Relaxed structures from a DFT study of interstitial W in MoS2 (P63/mmc)

They can include metastable forms and reference structures, such as a clean host or a free molecule. Learned potentials proposed many of the starting structures, and made any amorphous part.

A periodic cell (Mo18S36W, charge +3, atomic moments summing to 2.6 μB), relaxed in r2SCAN+rVV10:
55
Lattice="9.5196 0 0 4.7598 8.2442 0 0 0 12.4361" pbc="T T T"
Mo 6.223 1.882 0.446
S 1.542 0.908 1.731
S 7.903 0.899 1.738
S 3.142 3.652 1.726
S 9.491 3.668 1.726
S 4.719 6.407 1.721
S 7.906 6.4 1.744
S 11.063 6.39 1.723
S 4.66 0.837 1.786
S 6.332 3.759 1.784
Mo 3.111 1.826 3.293
Mo 9.483 1.842 3.275
Mo 4.698 4.584 3.295
Mo 7.926 4.58 3.313
Mo 11.074 4.563 3.273
Mo 6.3 7.314 3.282
Mo 9.488 7.278 3.316
Mo 12.635 7.293 3.278
W 6.289 1.829 3.35
S 1.534 0.906 4.838
S 7.9 0.902 4.836
S 3.127 3.655 4.849
S 4.714 6.41 4.841
S 4.708 0.898 4.862
S 6.305 3.671 4.861
S 9.509 3.651 4.851
S 7.885 6.406 4.859
S 11.088 6.385 4.857
S 3.122 1.826 7.73
S 6.328 1.814 7.698
S 9.528 1.825 7.722
S 4.711 4.581 7.728
S 7.933 4.587 7.723
S 9.485 7.285 7.725
S 12.679 7.279 7.721
S 11.082 4.567 7.756
S 6.315 7.312 7.755
Mo 4.701 0.879 9.231
Mo 7.966 0.872 9.229
Mo 6.33 3.702 9.229
Mo 1.567 0.905 9.306
Mo 3.155 3.65 9.302
Mo 9.496 3.651 9.299
Mo 4.739 6.396 9.308
Mo 7.909 6.401 9.301
Mo 11.087 6.408 9.297
S 6.341 1.81 10.609
S 3.159 1.814 10.849
S 9.487 1.807 10.841
S 7.896 4.562 10.841
S 9.491 7.325 10.838
S 12.671 7.32 10.847
S 4.743 4.551 10.853
S 11.08 4.569 10.855
S 6.317 7.313 10.865

A periodic cell (Mo18S36W, charge +3, net moment 3 μB), relaxed in HSE06:
{"group": "P-1", "cell": {"a": 9.52, "b": 9.52, "c": 12.436, "alpha": 90.0, "beta": 90.0, "gamma": 120.0}, "sites": [["Mo", "2i", 0.1107, 0.055, 0.754], ["Mo", "2i", 0.1121, 0.3874, 0.7564], ["Mo", "2i", 0.1125, 0.7242, 0.7564], ["Mo", "2i", 0.2235, 0.2772, 0.2483], ["Mo", "2i", 0.2237, 0.9469, 0.2485], ["Mo", "2i", 0.2247, 0.6129, 0.2437], ["Mo", "2i", 0.4446, 0.3888, 0.7539], ["Mo", "2i", 0.4446, 0.055, 0.7538], ["Mo", "2i", 0.4465, 0.7232, 0.7515], ["S", "2i", 0.1102, 0.3904, 0.3674], ["S", "2i", 0.1103, 0.7198, 0.3679], ["S", "2i", 0.111, 0.0554, 0.3707], ["S", "2i", 0.1132, 0.7256, 0.1224], ["S", "2i", 0.1132, 0.3876, 0.1226], ["S", "2i", 0.1138, 0.0566, 0.1238], ["S", "2i", 0.2191, 0.6096, 0.6322], ["S", "2i", 0.2217, 0.2774, 0.6313], ["S", "2i", 0.2218, 0.9445, 0.6311], ["S", "2i", 0.2226, 0.2768, 0.8785], ["S", "2i", 0.2227, 0.9459, 0.8783], ["S", "2i", 0.225, 0.6125, 0.8777], ["S", "2i", 0.4438, 0.0568, 0.1238], ["S", "2i", 0.4442, 0.387, 0.1238], ["S", "2i", 0.4454, 0.3899, 0.3708], ["S", "2i", 0.4454, 0.7226, 0.369], ["S", "2i", 0.4456, 0.0552, 0.3715], ["S", "2i", 0.4464, 0.7232, 0.1217], ["W", "1g", 0, 0.5, 0.5]]}

A periodic cell (Mo18S36W, charge +2, net moment 2 μB), relaxed in HSE06:
55
Lattice="9.5196 0 0 4.7598 8.2442 0 0 0 12.4361" pbc="T T T"
S 4.752 0.915 1.607
S 7.959 0.918 1.646
S 3.162 3.674 1.598
S 6.351 3.678 1.599
S 9.519 3.662 1.628
S 7.926 6.419 1.642
S 11.111 6.421 1.629
S 1.55 0.857 1.667
S 4.803 6.475 1.662
Mo 3.171 1.843 3.123
Mo 6.325 1.844 3.126
Mo 4.75 4.572 3.122
Mo 9.512 1.851 3.198
Mo 7.933 4.579 3.159
Mo 11.103 4.581 3.151
Mo 6.376 7.305 3.247
Mo 9.517 7.329 3.159
Mo 12.677 7.325 3.188
S 1.61 0.944 4.714
S 4.756 0.941 4.672
S 7.903 0.935 4.697
S 3.184 3.664 4.67
S 6.325 3.662 4.671
S 9.523 3.683 4.706
S 4.745 6.383 4.712
S 7.973 6.392 4.727
S 11.098 6.41 4.702
S 3.181 1.834 7.728
S 6.305 1.852 7.702
S 9.534 1.861 7.717
S 4.756 4.562 7.724
S 6.376 7.309 7.732
S 12.668 7.3 7.715
S 7.954 4.582 7.758
S 11.095 4.58 7.76
S 9.523 7.303 7.758
Mo 1.602 0.92 9.242
Mo 7.903 0.939 9.182
Mo 4.767 6.393 9.231
Mo 4.762 0.915 9.271
Mo 3.176 3.663 9.278
Mo 6.346 3.666 9.271
Mo 9.529 3.672 9.308
Mo 7.953 6.4 9.304
Mo 11.108 6.401 9.307
S 3.168 1.823 10.801
S 6.353 1.825 10.787
S 9.476 1.769 10.767
S 4.76 4.583 10.802
S 7.928 4.566 10.831
S 11.117 4.57 10.831
S 6.32 7.327 10.783
S 9.527 7.329 10.823
S 12.729 7.387 10.762
W 14.277 8.243 12.433

A periodic cell (Mo18S36W, charge +1, net moment 1 μB), relaxed in HSE06:
55
Lattice="9.5196 0 0 4.7598 8.2442 0 0 0 12.4361" pbc="T T T"
S 4.754 0.911 1.597
S 3.162 3.667 1.596
S 6.355 3.675 1.597
S 9.518 3.652 1.634
S 7.918 6.423 1.637
S 11.117 6.424 1.627
S 1.501 0.869 1.678
S 8.002 0.917 1.659
S 4.791 6.479 1.661
Mo 3.173 1.833 3.12
Mo 6.331 1.834 3.119
Mo 4.751 4.57 3.118
Mo 9.513 1.872 3.244
Mo 7.937 4.584 3.158
Mo 11.1 4.582 3.151
Mo 6.374 7.306 3.248
Mo 9.517 7.327 3.152
Mo 12.671 7.319 3.198
S 1.622 0.94 4.727
S 4.761 0.935 4.665
S 7.896 0.93 4.711
S 3.186 3.66 4.663
S 6.329 3.658 4.663
S 9.524 3.711 4.723
S 4.748 6.378 4.712
S 7.974 6.396 4.725
S 11.091 6.407 4.705
S 3.188 1.837 7.725
S 6.304 1.848 7.704
S 9.531 1.867 7.718
S 4.755 4.533 7.707
S 6.383 7.314 7.718
S 12.657 7.304 7.702
S 7.95 4.587 7.767
S 11.093 4.584 7.766
S 9.518 7.309 7.764
Mo 1.608 0.925 9.232
Mo 7.905 0.938 9.181
Mo 4.766 6.372 9.185
Mo 4.762 0.917 9.277
Mo 3.179 3.662 9.279
Mo 6.342 3.66 9.271
Mo 9.528 3.674 9.311
Mo 7.948 6.41 9.311
Mo 11.106 6.411 9.309
S 3.162 1.82 10.803
S 6.361 1.822 10.792
S 9.488 1.765 10.768
S 4.761 4.592 10.795
S 7.924 4.57 10.833
S 11.117 4.577 10.833
S 6.278 7.327 10.77
S 9.525 7.333 10.832
S 12.778 7.375 10.751
W 9.518 -0.001 12.433

A periodic cell (Mo18S36W, net moment 2 μB), relaxed in HSE06 with forces of up to 0.12 eV/Å left:
55
Lattice="9.5196 0 0 4.7598 8.2442 0 0 0 12.4361" pbc="T T T"
W 3.163 1.825 0.44
S 1.554 0.9 1.692
S 4.769 0.921 1.696
S 7.933 0.928 1.672
S 3.18 3.669 1.689
S 6.337 3.66 1.67
S 9.536 3.663 1.677
S 4.767 6.407 1.67
S 7.939 6.425 1.677
S 11.106 6.41 1.663
Mo 6.353 1.832 3.213
Mo 9.499 1.832 3.222
Mo 4.762 4.584 3.212
Mo 7.929 4.575 3.188
Mo 11.096 4.594 3.222
Mo 6.336 7.306 3.22
Mo 9.528 7.307 3.22
Mo 12.689 7.325 3.192
Mo 3.167 1.822 3.334
S 7.927 0.901 4.745
S 6.362 3.672 4.74
S 9.506 3.672 4.741
S 4.743 6.414 4.743
S 7.934 6.397 4.739
S 11.125 6.422 4.746
S 1.551 0.894 4.775
S 4.792 0.894 4.771
S 3.172 3.696 4.77
S 3.174 1.833 7.652
S 6.38 1.847 7.677
S 9.495 1.843 7.683
S 4.792 4.598 7.679
S 7.935 4.581 7.71
S 11.076 4.597 7.678
S 6.341 7.301 7.681
S 9.523 7.294 7.675
S 12.692 7.328 7.711
Mo 1.565 0.904 9.174
Mo 4.797 0.898 9.161
Mo 7.937 0.925 9.237
Mo 3.177 3.707 9.163
Mo 6.35 3.665 9.234
Mo 9.527 3.664 9.235
Mo 4.769 6.412 9.236
Mo 7.936 6.422 9.233
Mo 11.102 6.411 9.232
S 3.185 1.838 10.625
S 6.324 1.818 10.755
S 9.539 1.82 10.759
S 4.74 4.567 10.755
S 7.933 4.582 10.77
S 11.126 4.57 10.755
S 6.345 7.349 10.758
S 12.69 7.326 10.769
S 9.52 7.35 10.754

A periodic cell (Mo18S36W, charge -1, net moment 1 μB), relaxed in HSE06 with forces of up to 0.15 eV/Å left:
55
Lattice="9.5196 0 0 4.7598 8.2442 0 0 0 12.4361" pbc="T T T"
W 3.122 1.78 0.452
S 1.494 0.879 1.646
S 4.781 0.948 1.667
S 7.925 0.931 1.679
S 3.2 3.644 1.659
S 6.342 3.662 1.666
S 9.542 3.659 1.677
S 4.759 6.395 1.67
S 7.939 6.436 1.674
S 11.114 6.411 1.657
Mo 6.357 1.844 3.223
Mo 9.492 1.826 3.228
Mo 4.769 4.577 3.215
Mo 7.934 4.58 3.182
Mo 11.107 4.592 3.214
Mo 6.32 7.313 3.213
Mo 9.538 7.319 3.208
Mo 12.687 7.323 3.195
Mo 3.168 1.814 3.328
S 6.372 3.683 4.743
S 9.514 3.681 4.735
S 4.744 6.412 4.744
S 7.941 6.409 4.724
S 11.122 6.42 4.74
S 1.553 0.897 4.768
S 4.794 0.898 4.762
S 7.926 0.9 4.754
S 3.173 3.691 4.759
S 3.176 1.836 7.658
S 9.496 1.847 7.685
S 6.38 1.85 7.678
S 4.795 4.596 7.683
S 7.937 4.581 7.717
S 11.074 4.595 7.684
S 6.343 7.301 7.683
S 9.521 7.293 7.679
S 12.692 7.328 7.714
Mo 1.567 0.906 9.173
Mo 4.798 0.9 9.164
Mo 7.937 0.927 9.239
Mo 3.178 3.708 9.169
Mo 6.351 3.664 9.24
Mo 9.528 3.662 9.242
Mo 4.771 6.412 9.238
Mo 7.934 6.425 9.239
Mo 11.099 6.41 9.234
S 3.192 1.841 10.664
S 6.321 1.817 10.761
S 9.545 1.816 10.766
S 4.739 4.567 10.761
S 7.932 4.583 10.777
S 11.128 4.571 10.762
S 12.689 7.326 10.77
S 6.345 7.358 10.763
S 9.521 7.354 10.759

A periodic cell (Mo18S36W, charge -2, net moment 2 μB), relaxed in HSE06 with forces of up to 0.16 eV/Å left:
55
Lattice="9.5196 0 0 4.7598 8.2442 0 0 0 12.4361" pbc="T T T"
W 3.129 1.788 0.458
S 1.441 0.851 1.591
S 4.825 0.931 1.627
S 3.206 3.68 1.629
S 7.92 0.934 1.693
S 6.348 3.665 1.673
S 9.535 3.663 1.677
S 4.757 6.39 1.682
S 7.938 6.426 1.672
S 11.117 6.41 1.668
Mo 9.494 1.835 3.235
Mo 6.356 1.857 3.242
Mo 4.78 4.573 3.233
Mo 7.936 4.581 3.197
Mo 11.101 4.586 3.222
Mo 6.329 7.309 3.218
Mo 9.531 7.317 3.214
Mo 12.687 7.322 3.201
Mo 3.169 1.816 3.271
S 1.576 0.909 4.749
S 4.769 0.907 4.749
S 3.172 3.668 4.747
S 9.514 3.677 4.744
S 7.938 6.413 4.731
S 11.115 6.418 4.742
S 7.929 0.902 4.761
S 6.375 3.685 4.761
S 4.75 6.416 4.751
S 3.176 1.836 7.661
S 9.493 1.849 7.683
S 6.381 1.855 7.68
S 4.798 4.595 7.685
S 7.939 4.583 7.719
S 11.073 4.595 7.686
S 6.343 7.298 7.68
S 9.521 7.292 7.68
S 12.692 7.328 7.715
Mo 1.561 0.902 9.167
Mo 4.799 0.897 9.161
Mo 7.936 0.927 9.239
Mo 3.177 3.709 9.167
Mo 6.356 3.667 9.242
Mo 9.528 3.662 9.245
Mo 4.771 6.412 9.238
Mo 7.934 6.426 9.241
Mo 11.099 6.41 9.234
S 3.181 1.831 10.692
S 6.318 1.817 10.761
S 9.548 1.813 10.767
S 4.738 4.566 10.761
S 7.936 4.585 10.78
S 11.132 4.569 10.764
S 12.69 7.327 10.772
S 6.345 7.362 10.765
S 9.52 7.358 10.761

A periodic cell (Mo18S36W, charge -3, net moment 1 μB), relaxed in HSE06 with forces of up to 0.18 eV/Å left:
55
Lattice="9.5196 0 0 4.7598 8.2442 0 0 0 12.4361" pbc="T T T"
W 3.147 1.801 0.473
S 1.415 0.868 1.545
S 4.887 0.913 1.553
S 3.197 3.701 1.62
S 7.919 0.936 1.698
S 6.346 3.666 1.674
S 9.529 3.666 1.675
S 4.765 6.393 1.694
S 7.931 6.411 1.662
S 11.109 6.409 1.683
Mo 3.169 1.825 3.222
Mo 9.493 1.846 3.238
Mo 4.794 4.568 3.248
Mo 7.935 4.577 3.204
Mo 11.087 4.579 3.228
Mo 6.351 7.298 3.234
Mo 9.506 7.309 3.22
Mo 12.686 7.325 3.2
Mo 6.353 1.865 3.251
S 1.597 0.915 4.733
S 4.744 0.912 4.734
S 3.172 3.656 4.738
S 7.938 6.403 4.74
S 11.106 6.423 4.741
S 7.928 0.901 4.763
S 6.375 3.678 4.771
S 9.509 3.671 4.751
S 4.755 6.421 4.752
S 3.177 1.837 7.669
S 6.382 1.859 7.686
S 9.488 1.854 7.683
S 4.802 4.594 7.691
S 7.941 4.583 7.723
S 11.069 4.597 7.691
S 6.346 7.292 7.68
S 9.52 7.289 7.684
S 12.692 7.328 7.716
Mo 1.552 0.895 9.158
Mo 4.804 0.892 9.161
Mo 7.937 0.925 9.241
Mo 3.175 3.715 9.167
Mo 6.362 3.671 9.249
Mo 4.77 6.414 9.241
Mo 7.934 6.421 9.246
Mo 11.101 6.411 9.236
Mo 9.525 3.664 9.25
S 3.165 1.819 10.723
S 6.319 1.817 10.761
S 9.551 1.81 10.767
S 4.738 4.567 10.761
S 7.939 4.586 10.787
S 11.133 4.57 10.767
S 12.691 7.328 10.776
S 6.345 7.365 10.765
S 9.521 7.358 10.764

A periodic cell (Mo18S36W, charge +4), relaxed in HSE06:
55
Lattice="9.5196 0 0 4.7598 8.2442 0 0 0 12.4361" pbc="T T T"
S 7.898 0.948 1.479
S 3.154 3.677 1.539
S 6.343 3.688 1.54
S 1.617 0.816 1.582
S 4.738 0.918 1.555
S 9.512 3.69 1.553
S 4.865 6.439 1.577
S 7.941 6.414 1.596
S 11.081 6.416 1.558
Mo 9.512 1.834 3.049
Mo 12.688 7.332 3.045
Mo 6.323 1.847 3.054
Mo 3.166 1.853 3.069
Mo 4.741 4.569 3.064
Mo 7.925 4.574 3.104
Mo 11.1 4.583 3.087
Mo 9.517 7.337 3.109
Mo 6.385 7.301 3.187
S 7.924 0.926 4.577
S 1.582 0.951 4.631
S 4.757 0.956 4.619
S 9.519 3.639 4.615
S 3.17 3.675 4.619
S 6.316 3.656 4.618
S 4.726 6.4 4.629
S 11.134 6.433 4.617
S 7.978 6.388 4.681
S 6.3 1.857 7.748
S 3.144 1.811 7.813
S 9.553 1.843 7.801
S 4.759 4.606 7.815
S 7.962 4.587 7.811
S 11.109 4.569 7.81
S 9.522 7.289 7.809
S 12.698 7.294 7.798
S 6.354 7.319 7.853
Mo 7.894 0.944 9.242
Mo 4.762 0.907 9.32
Mo 3.179 3.661 9.343
Mo 6.354 3.67 9.325
Mo 1.59 0.911 9.387
Mo 9.537 3.676 9.365
Mo 4.767 6.411 9.383
Mo 7.956 6.396 9.374
Mo 11.112 6.391 9.36
S 6.338 1.831 10.834
S 12.66 7.428 10.847
S 3.198 1.829 10.873
S 9.413 1.807 10.852
S 4.766 4.554 10.877
S 7.936 4.556 10.889
S 11.125 4.567 10.89
S 9.541 7.326 10.874
S 6.386 7.292 10.95
W 4.762 8.242 12.428

A periodic cell (Mo18S36W, charge +4, net moment 2 μB), relaxed in HSE06:
{"group": "P-1", "cell": {"a": 9.52, "b": 9.52, "c": 12.436, "alpha": 90.0, "beta": 90.0, "gamma": 120.0}, "sites": [["Mo", "2i", 0.0533, 0.2768, 0.2466], ["Mo", "2i", 0.0552, 0.9452, 0.2441], ["Mo", "2i", 0.0553, 0.611, 0.2439], ["Mo", "2i", 0.2754, 0.3872, 0.7582], ["Mo", "2i", 0.2764, 0.0531, 0.7533], ["Mo", "2i", 0.2766, 0.7228, 0.7535], ["Mo", "2i", 0.3874, 0.2757, 0.2415], ["Mo", "2i", 0.3878, 0.6124, 0.2417], ["Mo", "2i", 0.3896, 0.9453, 0.2439], ["S", "2i", 0.0535, 0.2767, 0.8798], ["S", "2i", 0.0545, 0.9449, 0.6302], ["S", "2i", 0.0545, 0.2774, 0.6331], ["S", "2i", 0.0547, 0.61, 0.631], ["S", "2i", 0.0559, 0.6132, 0.8776], ["S", "2i", 0.0562, 0.9431, 0.8776], ["S", "2i", 0.2751, 0.3874, 0.121], ["S", "2i", 0.2775, 0.0542, 0.12], ["S", "2i", 0.2778, 0.7232, 0.12], ["S", "2i", 0.278, 0.0552, 0.3668], ["S", "2i", 0.2781, 0.7226, 0.3665], ["S", "2i", 0.2814, 0.3905, 0.3662], ["S", "2i", 0.3856, 0.9432, 0.8776], ["S", "2i", 0.3866, 0.2744, 0.8788], ["S", "2i", 0.3867, 0.6124, 0.8788], ["S", "2i", 0.3892, 0.9446, 0.6311], ["S", "2i", 0.39, 0.2806, 0.6335], ["S", "2i", 0.3904, 0.6096, 0.6341], ["W", "1h", 0.5, 0.5, 0.5]]}

A periodic cell (Mo18S36W, charge -4), relaxed in HSE06 with forces of up to 0.18 eV/Å left:
55
Lattice="9.5196 0 0 4.7598 8.2442 0 0 0 12.4361" pbc="T T T"
W 3.148 1.813 0.474
S 1.471 0.854 1.538
S 4.848 0.885 1.556
S 3.19 3.748 1.557
S 7.931 0.949 1.708
S 6.345 3.663 1.662
S 9.533 3.661 1.671
S 4.78 6.398 1.705
S 7.938 6.423 1.674
S 11.103 6.407 1.705
Mo 3.17 1.829 3.207
Mo 6.34 1.871 3.248
Mo 4.789 4.558 3.244
Mo 7.931 4.577 3.206
Mo 11.076 4.57 3.249
Mo 12.687 7.322 3.203
Mo 9.502 1.865 3.257
Mo 6.365 7.292 3.256
Mo 9.497 7.295 3.252
S 1.603 0.923 4.733
S 4.74 0.917 4.735
S 3.17 3.647 4.735
S 7.921 0.898 4.759
S 6.367 3.677 4.771
S 9.501 3.676 4.764
S 4.742 6.412 4.757
S 7.933 6.39 4.763
S 11.125 6.42 4.754
S 3.176 1.835 7.661
S 6.382 1.859 7.68
S 9.487 1.852 7.677
S 4.804 4.593 7.686
S 7.943 4.583 7.723
S 11.068 4.595 7.684
S 6.342 7.292 7.672
S 9.522 7.286 7.678
S 12.69 7.329 7.714
Mo 1.553 0.894 9.153
Mo 4.801 0.889 9.152
Mo 7.935 0.927 9.239
Mo 3.173 3.714 9.157
Mo 6.363 3.67 9.245
Mo 9.531 3.658 9.248
Mo 4.771 6.414 9.236
Mo 7.932 6.429 9.241
Mo 11.098 6.408 9.231
S 3.169 1.827 10.735
S 6.311 1.817 10.76
S 9.557 1.807 10.77
S 4.737 4.563 10.758
S 7.941 4.589 10.781
S 11.137 4.564 10.766
S 12.689 7.327 10.775
S 6.345 7.371 10.766
S 9.52 7.363 10.762

A periodic cell (Mo18S36W, charge +6), relaxed in HSE06 with forces of up to 0.13 eV/Å left:
55
Lattice="9.5196 0 0 4.7598 8.2442 0 0 0 12.4361" pbc="T T T"
W 9.42 0.016 0.01
S 1.619 0.856 1.485
S 4.749 0.877 1.519
S 7.86 0.961 1.463
S 3.169 3.626 1.514
S 6.355 3.639 1.498
S 9.523 3.658 1.521
S 4.825 6.347 1.453
S 7.958 6.366 1.529
S 11.077 6.362 1.518
Mo 3.176 1.799 3.032
Mo 6.321 1.809 3.027
Mo 9.516 1.804 3.008
Mo 4.762 4.527 3.019
Mo 11.107 4.539 3.049
Mo 6.372 7.272 3.05
Mo 12.692 7.292 2.967
Mo 7.923 4.536 3.054
Mo 9.515 7.296 3.058
S 7.938 0.874 4.534
S 4.747 6.385 4.542
S 1.579 0.885 4.559
S 4.761 0.903 4.585
S 3.19 3.631 4.577
S 6.328 3.627 4.583
S 9.523 3.606 4.573
S 7.933 6.376 4.598
S 11.146 6.398 4.56
S 3.157 1.814 7.837
S 4.768 4.58 7.833
S 7.951 4.589 7.85
S 11.085 4.581 7.839
S 9.513 7.303 7.843
S 6.381 1.813 7.861
S 9.509 1.822 7.885
S 6.345 7.326 7.864
S 12.701 7.335 7.878
Mo 1.6 0.923 9.398
Mo 4.763 0.911 9.368
Mo 7.935 0.921 9.445
Mo 3.172 3.666 9.357
Mo 6.363 3.671 9.373
Mo 9.528 3.682 9.405
Mo 4.769 6.384 9.386
Mo 7.945 6.412 9.4
Mo 11.1 6.407 9.388
S 3.188 1.841 10.892
S 6.312 1.845 10.904
S 4.756 4.549 10.894
S 7.926 4.584 10.925
S 11.119 4.58 10.905
S 9.521 7.331 10.906
S 12.664 7.26 10.943
S 9.543 1.885 10.976
S 6.35 7.311 10.951

A periodic cell (Mo18S36W, charge +6, net moment 2 μB), relaxed in HSE06:
55
Lattice="9.5196 0 0 4.7598 8.2442 0 0 0 12.4361" pbc="T T T"
W 4.744 8.213 0.012
S 1.575 0.886 1.634
S 4.757 0.874 1.609
S 7.951 0.913 1.611
S 3.163 3.628 1.606
S 6.356 3.628 1.599
S 9.517 3.643 1.637
S 4.786 6.367 1.587
S 7.949 6.367 1.636
S 11.094 6.368 1.629
Mo 3.184 1.805 3.135
Mo 6.321 1.804 3.132
Mo 4.752 4.526 3.123
Mo 12.677 7.281 3.138
Mo 9.516 1.824 3.184
Mo 7.918 4.535 3.166
Mo 11.108 4.539 3.162
Mo 6.359 7.276 3.167
Mo 9.519 7.299 3.164
S 1.603 0.89 4.675
S 4.76 0.905 4.678
S 7.915 0.886 4.661
S 3.19 3.627 4.672
S 6.319 3.622 4.671
S 9.52 3.645 4.701
S 4.754 6.366 4.658
S 7.935 6.38 4.692
S 11.122 6.391 4.683
S 3.163 1.821 7.738
S 6.343 1.829 7.725
S 4.76 4.564 7.723
S 9.515 7.301 7.747
S 12.674 7.314 7.747
S 9.527 1.845 7.762
S 7.959 4.587 7.755
S 11.083 4.58 7.754
S 6.366 7.322 7.762
Mo 7.921 0.932 9.246
Mo 4.766 6.386 9.238
Mo 1.607 0.929 9.277
Mo 4.764 0.908 9.255
Mo 3.172 3.671 9.259
Mo 6.361 3.672 9.255
Mo 9.522 3.679 9.301
Mo 7.955 6.405 9.294
Mo 11.092 6.403 9.289
S 3.188 1.841 10.791
S 6.335 1.838 10.784
S 9.497 1.821 10.834
S 4.762 4.566 10.786
S 7.921 4.578 10.824
S 11.113 4.58 10.815
S 6.326 7.31 10.817
S 9.521 7.334 10.814
S 12.709 7.33 10.781

A periodic cell (Mo18S36W, charge +4, net moment 4 μB), relaxed in HSE06 with forces of up to 0.12 eV/Å left:
55
Lattice="9.5196 0 0 4.7598 8.2442 0 0 0 12.4361" pbc="T T T"
S 4.76 0.91 1.62
S 3.166 3.67 1.617
S 6.357 3.672 1.607
S 9.521 3.671 1.646
S 7.939 6.412 1.647
S 11.103 6.413 1.65
S 4.76 6.451 1.646
S 1.559 0.905 1.659
S 7.961 0.905 1.653
Mo 3.184 1.841 3.139
Mo 6.329 1.842 3.137
Mo 4.758 4.566 3.133
Mo 9.514 1.855 3.205
Mo 7.926 4.577 3.173
Mo 11.105 4.577 3.176
Mo 6.359 7.315 3.203
Mo 9.516 7.331 3.178
Mo 12.672 7.317 3.202
S 1.611 0.933 4.7
S 4.763 0.942 4.686
S 7.91 0.934 4.701
S 3.194 3.662 4.683
S 6.327 3.659 4.682
S 9.52 3.682 4.717
S 4.76 6.39 4.7
S 7.943 6.409 4.716
S 11.098 6.411 4.718
S 3.181 1.87 7.704
S 6.335 1.872 7.706
S 9.519 1.891 7.722
S 4.759 4.598 7.705
S 7.952 4.621 7.74
S 11.085 4.618 7.739
S 6.369 7.347 7.721
S 9.516 7.338 7.736
S 12.668 7.347 7.722
Mo 4.763 0.949 9.244
Mo 1.607 0.963 9.22
Mo 7.92 0.966 9.219
Mo 3.174 3.703 9.246
Mo 6.353 3.704 9.249
Mo 4.765 6.426 9.217
Mo 9.521 3.715 9.289
Mo 7.95 6.438 9.285
Mo 11.095 6.44 9.284
S 9.519 1.83 10.776
S 3.176 1.868 10.773
S 6.34 1.869 10.775
S 4.758 4.609 10.777
S 7.921 4.608 10.815
S 11.113 4.61 10.805
S 6.319 7.375 10.769
S 9.519 7.37 10.802
S 12.72 7.376 10.763
W 9.519 0.018 12.429

A periodic cell (Mo18S36W, charge +6, net moment 2 μB), relaxed in HSE06:
55
Lattice="9.5196 0 0 4.7598 8.2442 0 0 0 12.4361" pbc="T T T"
W 3.18 1.839 0.421
S 1.556 0.897 1.742
S 4.798 0.889 1.746
S 7.932 0.918 1.723
S 6.359 3.67 1.709
S 9.506 3.671 1.704
S 4.763 6.409 1.722
S 7.934 6.396 1.704
S 11.101 6.409 1.71
S 3.168 3.709 1.75
Mo 7.928 4.574 3.241
Mo 3.169 1.826 3.315
Mo 6.356 1.855 3.254
Mo 9.503 1.854 3.253
Mo 4.786 4.576 3.254
Mo 11.065 4.58 3.255
Mo 6.359 7.298 3.254
Mo 9.499 7.292 3.257
Mo 12.684 7.32 3.252
S 1.572 0.908 4.795
S 4.776 0.905 4.794
S 7.934 0.918 4.782
S 3.171 3.683 4.794
S 6.359 3.671 4.796
S 9.509 3.669 4.798
S 4.762 6.41 4.783
S 7.932 6.4 4.799
S 11.099 6.409 4.787
S 3.173 1.83 7.657
S 6.367 1.833 7.652
S 9.494 1.832 7.652
S 4.772 4.599 7.651
S 7.932 4.581 7.675
S 11.092 4.601 7.651
S 6.333 7.306 7.652
S 9.53 7.306 7.654
S 12.689 7.325 7.678
Mo 1.547 0.894 9.135
Mo 4.814 0.895 9.138
Mo 3.18 3.723 9.133
Mo 7.938 0.918 9.189
Mo 6.348 3.668 9.177
Mo 9.534 3.667 9.176
Mo 4.763 6.417 9.19
Mo 7.939 6.424 9.177
Mo 11.112 6.416 9.195
S 3.173 1.834 10.541
S 6.349 1.83 10.711
S 9.523 1.829 10.707
S 4.757 4.578 10.713
S 7.936 4.58 10.709
S 11.11 4.575 10.719
S 6.345 7.33 10.711
S 9.521 7.327 10.72
S 12.692 7.326 10.73

A periodic cell (Mo18S36W, charge +2, net moment 4 μB), relaxed in HSE06:
55
Lattice="9.5196 0 0 4.7598 8.2442 0 0 0 12.4361" pbc="T T T"
S 1.601 0.929 1.627
S 4.753 0.922 1.625
S 7.941 0.918 1.635
S 3.168 3.66 1.62
S 6.348 3.667 1.607
S 9.521 3.67 1.623
S 4.761 6.432 1.641
S 7.937 6.417 1.625
S 11.099 6.413 1.629
Mo 6.331 1.838 3.146
Mo 4.755 4.564 3.138
Mo 3.184 1.842 3.17
Mo 9.522 1.845 3.174
Mo 7.925 4.578 3.152
Mo 11.103 4.578 3.158
Mo 6.359 7.328 3.176
Mo 9.515 7.331 3.16
Mo 12.672 7.322 3.178
S 1.598 0.926 4.702
S 4.768 0.928 4.695
S 7.922 0.927 4.693
S 3.184 3.672 4.693
S 6.333 3.662 4.683
S 9.516 3.674 4.694
S 4.76 6.4 4.689
S 7.938 6.408 4.697
S 11.098 6.41 4.701
S 3.181 1.834 7.729
S 6.341 1.836 7.733
S 9.519 1.844 7.741
S 4.763 4.571 7.736
S 7.946 4.583 7.747
S 11.095 4.572 7.737
S 6.357 7.318 7.737
S 9.511 7.316 7.734
S 12.681 7.318 7.728
Mo 1.607 0.923 9.251
Mo 4.764 0.913 9.27
Mo 7.919 0.916 9.254
Mo 3.175 3.666 9.272
Mo 6.354 3.666 9.278
Mo 9.524 3.68 9.292
Mo 4.757 6.399 9.256
Mo 7.948 6.406 9.284
Mo 11.095 6.402 9.259
S 3.18 1.831 10.801
S 6.342 1.827 10.804
S 9.518 1.812 10.788
S 4.758 4.574 10.806
S 7.931 4.577 10.822
S 11.111 4.584 10.81
S 6.338 7.327 10.795
S 9.526 7.322 10.805
S 12.678 7.315 10.802
W 0 0 12.432
